r²SCAN gives a (103)-oriented surface of Rh3Pd (space group P4/mmm) a surface energy σ of 2.19 J/m2.

r²SCAN gives Ag2ZnIn2S5 (space group I-42d) an E_f of -0.64 eV atom⁻¹.

r2SCAN+rVV10 gives Cd8Zn23CrTe32 (space group P-42m) a mass per unit volume of 5.71 g/cm3, a signed distance to the hull of all other phases (positive above) of 24 meV per atom and an atomisation energy per atom of 2.58 eV atom⁻¹.

r²SCAN gives a (10-11)-oriented surface of alpha-MnAs a workfunction of 4.11 eV.

the study of a defect in HSE06 (with r2SCAN's lattice and size correction) gives Cd replacing Al (CdAl) in InAlN2 (space group Pmc21) a donor level below the CBM (HSE06) of 2.47 eV, a HSE06 defect acceptor level above the VBM of 0.61 eV and a HSE06 trap depth of the deepest defect level, relative to the nearest band edge of 0.61 eV.

r²SCAN gives L12 PdCu3 (space group Pm-3m) a formation energy of the most stable exchange antisite pair of 0.33 eV.

r2SCAN+rVV10 predicts that AlV4Te8 (space group F-43m) has an E_f of -0.54 eV atom⁻¹.

r²SCAN predicts that a (103)-oriented surface of YCu6Al6 (space group Immm) has a surface energy σ of 1.73 J/m2.

HSE06 gives CsNd2Ag3Te5 (space group Cmcm) (remark: 4f levels left out) a calculated minimum direct band gap of 1.73 eV and a calculated band gap with SOC of 1.35 eV.

r²SCAN predicts that a (100)-oriented surface of Y3BBr3 (space group I4132) (remark: on (100), next to B and Y) has a DFT-r2SCAN energy of side-by-side H2 dissociation products of -0.88 eV.

r²SCAN predicts that Ba4AgAuO6 (space group Cmcm) has an E_f of -2.09 eV atom⁻¹.

HSE06+D3 gives CuInGeS4 (space group I-4) a calculated band gap of 2.59 eV.

r2SCAN+rVV10 gives rock-salt LaSe (space group Fm-3m) a shear modulus G of 34 GPa and a tensile modulus of 89 GPa.

r²SCAN predicts that Na3W4O12 (space group Im-3) has a shear modulus G of 111 GPa and a tensile modulus of 269 GPa.

r²SCAN predicts that Nb2FeB2 (space group P4/mbm) has a mass per unit volume of 7.65 g/cm3, a signed distance to the hull of all other phases (positive above) of 19 meV per atom, an atomisation energy per atom of 6.64 eV atom⁻¹ and a DOS(E_F) of 0.32 per eV per atom.

r2SCAN+rVV10 gives a (10-13)-oriented surface of PbBi4Te7 (space group P-3m1) a surface energy σ of 0.46 J/m2.

the study of doping limits (r2SCAN, against HSE06's band edges) gives SrGa2S4 (space group Cccm) an n-type dopability limit below the conduction-band minimum (CBM) of 0.55 eV and a p-type doping limit above the VBM of 0.45 eV.

r2SCAN+U gives NaMg4V3O12 (space group I-42d) a net magnetic moment μ of 0.00 μB per atom.

r2SCAN+rVV10 gives ZrOsH3 (space group Cmcm) an E_f of -0.39 eV atom⁻¹.

r²SCAN predicts that a (100)-oriented surface of Er3Ni6Si2 (space group Im-3m) (no spin) has a surface energy σ of 1.84 J/m2.

r²SCAN gives TiAs2O7 (space group C2/c) a cell volume per atom of 12.6 A^3/atom. In the lab, TiAs2O7 (C2/c) shows a volume of 12.46 Å³/atom (298 K, diffraction).

HSE06 with spin-orbit coupling where it matters, over all directions predicts that β-Si3N4 has a CBM effective mass of 0.49 m_e. Experiment gives Si3N4 (amorphous) an electron mass of 0.5 m_e (film, approximate value).

r²SCAN gives Zr6O2N (space group P-31m) an E_f of -1.77 eV atom⁻¹.

r²SCAN predicts that a (110)-oriented surface of CaCu9Sn4 (space group I4/mcm) has a surface energy σ of 1.08 J/m2.

G0W0 with spin-orbit coupling predicts that LiNb3O8 (space group P21/c) has a calculated band gap of 4.82 eV. As measured, it has a band gap of 3.89 eV (powder, optical absorption edge).

RPBE predicts that the (221) surface of Ta3Al2N (space group P4132) (slab: large) has a DFT (RPBE) adsorption energy for F* of -2.47 eV.

r²SCAN predicts that Sr4RhO6 (space group R-3c) has an E_f of -2.51 eV atom⁻¹.

r2SCAN+rVV10 gives the (100) surface of HgCd2SeS2 (space group Cmc21) a semilocal EA of 5.21 eV and a semilocal ionisation potential IP = E_vac − E_V of 6.02 eV.

HSEsol gives Ag32Zr8TeSe31 (space group Cm) a mass per unit volume of 6.14 g/cm3 and a signed distance to the hull of all other phases (positive above) of 26 meV per atom.

r²SCAN predicts that GdCoGe2 (space group Cmcm) has a cell volume per atom of 17.3 A^3/atom.

r²SCAN predicts that SmPd5As (space group P4/mmm) has a mass per unit volume of 10.43 g/cm3, a signed distance to the hull of all other phases (positive above) of -5 meV per atom and a DOS(E_F) of 0.36 per eV per atom.

r2SCAN+rVV10 predicts that CsSnSbTe3 (space group P21/m) has a net magnetic moment μ of 0.00 μB per atom.